DFT results

Formula & Space group & Case & Theory & Remark & Result & observed \\
\hline
cubic HgTe & F$\bar{4}$3m, #216 & (110)-plane biaxial strain: -1% & Stillinger-Weber (force field) & - & cell volume per atom 33 Å^3/atom & unstrained HgTe (F-43m): volume = 33.85 Å³/atom (diffraction) \\
tetragonal CsSrP & P4/nmm, #129 & - & DFT (r2SCAN) & - & compression modulus 21 GPa & - \\
HfNbS3Te & P3m1 & +1.5% uniaxial strain along [1-100] & r²SCAN+rVV10 & - & unit cell dimension a 3.608 angstrom; c 12.25 angstrom; mass density 6.007 g/cm^3; mean nearest-neighbour distance 2.566 angstrom; minimum distance from Hf to its nearest neighbors 2.490 angstrom; largest Hf–ligand distance in the first coordination shell 2.493 angstrom & - \\
orthorhombic KNa$_{2}$P & Pmmn, #59 & - & DFT (PBEsol) & - & compression modulus 18 GPa & - \\
rhombohedral CsTmO$_{2}$ & R$\bar{3}$m, #166 & - & DFT (PBEsol) & - & mass density 7.907 g/cm^3; mean nearest-neighbour distance 2.469 angstrom; unit cell dimension a 3.473 angstrom; c 20.13 angstrom; average nearest-neighbor distance at the 6-coordinate Cs site 3.021 angstrom & - \\
RbFeCl3 & Pm-3m & -0.75% uniaxial strain along [001] & DFT (PBEsol) & - & mass density 3.602 g/cm^3; mean nearest-neighbour distance 2.622 angstrom; minimum distance from Rb to its nearest neighbors 3.425 angstrom; largest Rb–ligand distance in the first coordination shell 3.442 angstrom; mean transverse strain ε$_{trans}$ 0.227 % & - \\
CaAuAs & P4/nmm & - & PET-OMAD-S (machine-learned potential) & - & Debye temperature from elastic constants 222.5 K & - \\
monoclinic C$_{20}$H$_{12}$Br$_{2}$N$_{4}$O$_{4}$ & Cc, #9 & - & HSE06+D3(BJ) & - & calculated band-gap energy 2.3 eV & - \\
hexagonal Au$_{2}$AgCu$_{2}$In & P$\bar{6}$m2, #187 & - & DFT (r2SCAN) & - & ΔE$_{f}$ 0.0 eV/atom & - \\
Sc6MoO12 & R-3 & - & DFT (r2SCAN) & - & mass density 4.281 g/cm^3; mean nearest-neighbour distance 1.996 angstrom; unit cell dimension a 9.253 angstrom; c 8.752 angstrom; average nearest-neighbor distance at the 6-coordinate Sc site 2.134 angstrom & - \\
trigonal SbSBr & P3m1, #156 & - & r²SCAN+D3(BJ) & - & energy at which optical absorption first reaches 10 per micrometre 1.968 eV; reflectivity at 589 nm 33.09 %; refractive index n (λ = 589 nm) 3.628; Im(ñ) at 589 nm 0.519; refractive index n (λ = 193 nm) 0.946; Im(ñ) at 193 nm 1.936 & - \\
triclinic ordered AlTa$_{0.5}$Nb$_{0.5}$O$_{4}$ & P$\bar{1}$, #2 & - & MACE-MPA-0 (machine-learned potential) & - & ΔE$_{f}$ -3.0 eV/atom & - \\
triclinic C$_{3}$H$_{6}$N$_{8}$ & P$\bar{1}$, #2 & P = 2 GPa & rVV10 & doubtful: the cell isn't fully relaxed; without LO-TO splitting & highest optical phonon frequency at Γ 3368 1/cm & - \\
monoclinic Ti$_{4}$PtS$_{10}$ & C2/m, #12 & - & r²SCAN+rVV10 & - & calculated band-gap energy 0.4 eV & - \\
C4H4N8O2 & P21/c & +2.4% uniaxial strain along [001] & r²SCAN+D3(BJ) & doubtful & directionally averaged hole effective mass (harmonic mean) 3.313 m0 & - \\
CoZn13 & C2/m & - & HSEsol & - & cell volume per atom 14 Å^3/atom & volume = 14.32 Å³/atom (diffraction) \\
triclinic C$_{12}$H$_{12}$F$_{4}$CuN$_{2}$ & P$\bar{1}$, #2 & - & r²SCAN+D3(BJ) & - & net magnetic moment μ 0.0 μ_B/atom & - \\
tetragonal Gd$_{2}$PdAl$_{4}$Si$_{2}$ & I4/mmm, #139 & - & PET-OMat-S (machine-learned potential) & - & ΔE$_{f}$ -0.6 eV/atom & - \\
monoclinic C$_{26}$H$_{8}$F$_{4}$N$_{4}$S$_{2}$ & P2$_{1}$/c, #14 & - & DFT (r2SCAN) & doubtful & electron effective mass m* 2.21 m0 & - \\
tetragonal HfPd$_{8}$ & I4/mmm, #139 & +3% axial strain in the [001] direction & DFT (PBEsol) & - & mean density of states in a window of roughly ±0.2 eV centred on E$_{F}$ 0.973 states/eV per atom; energy difference ΔE with respect to the unstrained lattice 4.934 meV atom⁻¹; σ (uniaxial, tension positive) 3.358 GPa & - \\
triclinic C$_{9}$H$_{11}$NO$_{3}$ & P1, #1 & P = 2 GPa & HSE06+D3(BJ) & doubtful: the cell isn't fully relaxed & calculated band-gap energy 4.5 eV & - \\
monoclinic Mo$_{5}$Fe & C2/m, #12 & - & DFT (r2SCAN) & - & mean density of states in a window of roughly ±0.2 eV centred on E$_{F}$ 0.719 states/eV per atom; spin polarization around the Fermi energy 25.42 %; largest on-site spin moment 2.805 μ_B & - \\
trigonal TiSn$_{2}$NbSe$_{8}$ & P3m1, #156 & - & r²SCAN+D3(BJ) & - & ΔE$_{f}$ -0.7 eV/atom & - \\
triclinic C$_{46}$H$_{54}$Si$_{2}$ & P$\bar{1}$, #2 & P = 2 GPa & mBEEF & - & calculated band-gap energy 1.2 eV & - \\
hexagonal AuNi$_{2}$Sn$_{3}$ & P6$_{3}$/mmc, #194 & - & SevenNet-0 (machine-learned potential) & - & ΔE$_{f}$ -0.3 eV/atom & - \\
CsHg & Pm-3m & - & DFT (r2SCAN) & - & cell volume per atom 46 Å^3/atom & - \\
Co3Ru4Cu5 & P3m1 & - & DFT (PBEsol) & - & net magnetic moment μ 0.4 μ_B/atom & - \\
monoclinic CrIBr$_{2}$ & C2, #5 & FM ordering & HSE12 & - & net magnetic moment μ 0.8 μ_B/atom & - \\
MnCo2Sn & Fm-3m & +1% biaxial strain in the (111) plane & DFT (r2SCAN) & - & mean density of states in a window of roughly ±0.2 eV centred on E$_{F}$ 0.474 states/eV per atom; ⟨v$_{F}$⟩ 4.585 10⁵ m/s; spin polarization around the Fermi energy 8.04 %; largest on-site spin moment 3.491 μ_B; energy difference ΔE with respect to the unstrained lattice 2.997 meV atom⁻¹; mean in-plane stress σ$_{∥}$ (positive = tensile) 3.589 GPa & unstrained MnCo2Sn (L2_1, Fm-3m): ordered moment = 3.6 μB (for Mn) \\
trigonal TiCo$_{2}$As$_{2}$ & P$\bar{3}$m1, #164 & +1.5% axial strain in the [1$\bar{1}$00] direction & DFT (PBEsol) & - & cell volume per atom 14 Å^3/atom & - \\
trigonal SrRuCoO$_{6}$ & P$\bar{3}$1m, #162 & - & PET-OMat-S (machine-learned potential) & - & cell volume per atom 13 Å^3/atom & - \\
orthorhombic PdIn & Pnma, #62 & - & DFT (r2SCAN) & - & mean density of states in a window of roughly ±0.4 eV centred on E$_{F}$ 0.366 states/eV per atom & - \\